First-principles data

We ran HSE06+D3 on HfTi2SnS8 (P3m1) (at 2 GPa) and found that its volume per atom is 20.2 Å^3/atom.
Measurements on ZnGeAs2 (I-42d) find a volume of 22.40 Å³/atom (diffraction). When ZnGeAs2 (Fdd2) is calculated with PET-OMAD-S (machine-learned potential), the volume per atom is 22.4 Å^3/atom.
When CaZn3Se3Te (R3m, No. 160) is calculated with DFT (r2SCAN), the volume per atom is 27.1 Å^3/atom.
We ran evGW0@r2SCAN on Na3Ba3As2Bi (P-62m) (at 4.5 GPa) and found that its theoretical Eg^dir is 1.430 eV.